Simulation summary

Task: estimate the HSE06 hybrid DFT result for a (100)-oriented film of Al3P2As (approximately 8 Å thick, {110} in cubic notation, with nitrogen replacing the outermost arsenic).
Answer: CBM depth below vacuum 3.67 eV

Q: What does BLYP give for the (010) surface of monoclinic KO3Cl (P21/m) (8.4 Å film)?
A: The VBM depth below vacuum is 6.56 eV.

Q: What does r2SCAN meta-GGA give for a neutral O vacancy (4-fold site) in copper cadmium tin oxide (Cu2CdSnO4) (No. 149) (24-atom supercell, referenced to the pure elements) (remark: doubtful: it includes the strain energy of another functional's geometry)?
A: The defect formation enthalpy ΔHf is 3.61 eV.

Task: estimate the DFT (PBEsol) result for Cd3ZnSeSTe2 (Cm).
Answer: formation energy -0.48 eV per atom

Task: estimate the DFT (PBE) result for β-quartz germanium(IV) oxide (No. 180).
Answer: atomic volume 16.7 Å³/atom
In the lab, GeO2 (P42/mnm) shows a volume of 9.20 Å³/atom (diffraction).

Q: What does PBE0@PBE give for the (11-20) facet of NaYS2 (sodium yttrium sulfide) (No. 166) (8.0 Å thick film)?
A: The calculated bandgap is 4.35 eV.
When NaYS2 (R-3m) is measured, the band gap is 4.01 eV (doped, band edge in photoluminescence excitation).

Q: What does DFT (PBE) give for a neutral Pd vacancy in SrPd2Ge2 (I4/mmm) (25-atom cell)?
A: The electronic density of states near the Fermi level (within about 0.4 eV) is 0.553 states/eV per atom.

Task: estimate the DFT (PBEsol) result for the (11-20) facet of Ga2Al3AsSb4 (No. 160) (8.6 Å thick film).
Answer: surface formation energy 0.59 J m⁻²

Q: What does r²SCAN+rVV10 give for BaScO2F (No. 123)?
A: The calculated bandgap is 3.65 eV.

Q: What does DFT-LDA give for the (100) facet of RuSeTe (No. 31) (9.8 Å thick film) (remark: doubtful: it includes the strain energy of another functional's geometry)?
A: The surface formation energy is 1.48 J m⁻².

Task: estimate the r2SCAN meta-GGA result for the (110) facet of zinc-blende gallium(III) antimonide (No. 216) (11.0 Å thick film).
Answer: surface formation energy 0.57 J m⁻²

Task: estimate the PBE+D3(BJ) result for the (11-20) surface of CdZn2S2Se (P3m1) (5.9 Å film).
Answer: CBM depth below vacuum 3.86 eV

Q: What does PBE+D3(BJ) give for a neutral Se vacancy in TeSe (No. 154) (24-atom host supercell)?
A: The mean outward relaxation of the nearest neighbours around the defect is -1.156 Å and the largest displacement of a host atom is 2.312 Å.

Task: estimate the EAM (force field) result for Ag2CuAl2 (C2/m).
Answer: incompressibility 123 GPa

Task: estimate the r²SCAN+rVV10 result for ScGe2SbSe5 (No. 156).
Answer: unit cell dimension a 3.945 Å and length of lattice vector c 15.99 Å

Task: estimate the r2SCAN meta-GGA result for the Ti-Fe-Co compound Ti2FeCo (No. 123) (remark: doubtful: it includes the strain energy of another functional's geometry).
Answer: formation energy -0.34 eV per atom